At the DFT (PBE) level, In3Ga2P4As (space group R3m) (-0.75% uniaxial strain along [0001]) shows an atomic volume of 24.7 Å³/atom.
According to MACE-MPA-0 (machine-learned potential), ordered Hf0.25Ti0.25Zr0.5O2 (space group P-1) (under biaxial strain of +3% in the (001) plane) has an atomic volume of 12.9 Å³/atom.
According to MACE-MPA-0 (machine-learned potential), TiTaNbAl9 (space group Fmm2) has an atomic volume of 15.4 Å³/atom.
At the rigid-ion Morse (force field) level, CaSnO3 (space group R-3) shows an atomic volume of 13.4 Å³/atom. Experimentally, CaSnO3 (R-3) has a volume of 13.29 Å³/atom (diffraction).
According to PBE+D3(BJ), ordered HfS0.5SeTe0.5 (space group P3m1) (under an applied pressure of 2 GPa) has an atomic volume of 23.4 Å³/atom.
At the EAM (force field) level, CoAg2Al (space group R-3m) shows an atomic volume of 15.5 Å³/atom.
According to EAM (force field), AgCu (space group P3m1) has an atomic volume of 14.6 Å³/atom.
At the PBE+D3 level, InTe (space group Fm-3m) shows an atomic volume of 30.1 Å³/atom. As measured, it has a volume of 29.22 Å³/atom (diffraction).
At the DFT (PBEsol) level, La5ScO9 (space group R3) shows an atomic volume of 15.5 Å³/atom.
At the PET-OMat-S+D3(BJ) (machine-learned potential) level, cubic ScN (under biaxial strain of +2.4% in the (001) plane) shows an atomic volume of 11.6 Å³/atom. As measured, unstrained ScN (Fm-3m) has a volume of 11.39 Å³/atom (diffraction).
At the DFT (PBEsol) level, YTaO4 (space group Cmc21) (at 10 GPa) shows an atomic volume of 12.0 Å³/atom. Experiment gives YTaO4 (P2/c) at ambient pressure a volume of 12.22 Å³/atom (diffraction).
According to DFT (PBEsol), ordered Sn0.5Ge2.5N4 (space group Pm) (under biaxial strain of +1.2% in the (001) plane) has an atomic volume of 13.2 Å³/atom.